At the r2SCAN meta-GGA level, the (011) surface of Hf3AlC (space group Cmcm) shows an E_vac − EF of 3.73 eV. According to r2SCAN meta-GGA, a neutral vacancy on the oxygen sublattice (VO) in zinc indium aluminum oxide ZnInAlO4 (space group R3m) has a ΔM_tot per vacancy of 0.00 μ_B. According to r²SCAN+rVV10, the (100) face of SrAuGa intermetallic (space group P2_13) has an E_surf of 0.98 J m⁻². According to r2SCAN meta-GGA, the (011) face of Ge3Ni4Si (space group P2_1/m) (treated as non-magnetic) has an E_vac − EF of 4.68 eV. According to HSE06 hybrid DFT, chalcopyrite AgAlTe2 has a calculated direct band gap of 2.07 eV and a calculated band-gap energy (incl. SOC) of 1.87 eV. Measurements on AgAlTe2 (I-42d) find a band gap of 2.35 eV. According to r2SCAN meta-GGA, the yttrium indium germanide Y2InGe2 (space group P4/mbm) has an average formation energy E_f for a vacancy set of 0.81 eV. According to r2SCAN meta-GGA, Ca2MoN3 (space group C2/c) has a formation energy of -1.06 eV per atom. According to r2SCAN meta-GGA, the (001) face of CaLi2O4Si (space group I-42m) has a semi-local DFT electron affinity (EA) of -1.06 eV and an ionisation energy I at the semilocal level of 5.15 eV. At the RPBE level, the (001) face of potassium palladium selenide KPd6Se2 (space group P4/mmm) shows a RPBE adsorption energy of OH of 0.06 eV, a RPBE adsorption energy of OOH of 3.16 eV and a ΔE_OH* − ΔE_OOH* calculated with RPBE of -3.095 eV. According to RPBE, the (010) surface of Tm2V3Ge4 (space group Pnma) has a N adsorption energy (RPBE) of -1.09 eV. At the HSE06 hybrid DFT level, the silver cadmium aluminum telluride AgCd2AlTe4 (space group I-42m) shows a calculated direct band gap of 1.77 eV and a calculated band-gap energy (incl. SOC) of 1.52 eV. According to r2SCAN meta-GGA, the magnesium niobium nitride MgNbN2 (space group P6_3/mmc) has a formation energy of -1.25 eV per atom. According to HSE06 hybrid DFT, the holmium magnesium oxide Ho2MgO4 (space group Fd-3m) has a mass density of 7.04 g/cm³ and a formation energy with respect to competing phases of 173 meV atom⁻¹. At the BEEF-vdW, on RPBE's structures level, the (110) face of thulium iridium germanide Tm5Ir4Ge10 (space group P4/mbm) shows a BEEF-vdW hydrogen adsorption energy E_ads of -0.58 eV, a BEEF-vdW-computed energy of adsorption for CO of -1.61 eV and a BEEF-vdW adsorption energy of H relative to that of CO of 1.03 eV. At the r²SCAN+rVV10 level, the scandium mercury sulfide Sc4HgS2 (space group Cmcm) shows a shear modulus of elasticity of 47 GPa and a Young's modulus (Y) of 121 GPa. According to r2SCAN meta-GGA, gugiaite (BeCa2O7Si2) has a cell volume per atom of 11.4 A^3/atom. As measured, BeCa2O7Si2 (P-421m) has a volume of 11.50 Å³/atom (diffraction).